Simulation summary

| crystal | space group | case | method | remark | highest zone-center phonon [cm-1] | expt. |
|---|---|---|---|---|---|---|
| FrInO2 | I-42d | - | HSE06 | without LO-TO splitting | 700 | - |
| tetragonal Hf₃AgGa₂ | No. 123 | - | PBEsol | without LO-TO splitting | 205 | - |
| hexagonal LiCuS | No. 194 | - | r2SCAN | without LO-TO splitting | 361 | - |
| orthorhombic Sr₂OIBr | No. 46 | +1.5% biaxial strain parallel to (100), zero out-of-plane strain | PBEsol | without LO-TO splitting | 459 | - |
| YHfAs | P4/nmm | - | PBEsol | without LO-TO splitting | 201 | - |
| cubic spinel CdIn₂O₄ | - | uniaxially strained by -0.5% along [001] | r2SCAN | without LO-TO splitting | 603 | - |
| rhombohedral YBiO₃ | No. 148 | under 2 GPa pressure | r2SCAN | without LO-TO splitting | 573 | - |
| orthorhombic B₄P₂AsSb | No. 38 | under 2.5 GPa pressure | PBEsol | without LO-TO splitting | 762 | - |
| AlTe | Fm-3m | - | HSE06 | without LO-TO splitting | 133 | - |
| hexagonal MgScAu₂Si₂ | No. 187 | - | PET-OMAD-S (machine-learned potential) | without LO-TO splitting | 332 | - |
| rock-salt ZnO | Fm-3m | -1.5% uniaxial strain along [111] | PBEsol+D4 | without LO-TO splitting | 250 | unstrained ZnO (P63mc): highest zone-centre phonon 551.7 cm⁻¹ (single crystal, 10 K, inelastic neutron scattering) |
| monoclinic BaMgB₂O₅ | No. 5 | - | PBEsol | without LO-TO splitting | 1357 | - |
| 4H hexagonal Ag | - | - | EAM (force field) | without LO-TO splitting | 171 | - |
| K2NiF4-type Ca2SiO4 | I4/mmm | +3% shear strain between [001] and [100] | HSE06 | without LO-TO splitting | 741 | - |
| C | Fd-3m | - | PET-OMAD-S (machine-learned potential) | without LO-TO splitting | 1273 | highest zone-centre phonon 1332 cm⁻¹ (diamond, single crystal, T2g, Raman) |
| orthorhombic MoPt | No. 51 | uniaxially strained by +0.5% along [001] | PET-MAD-S 1.6 (machine-learned potential) | without LO-TO splitting | 213 | - |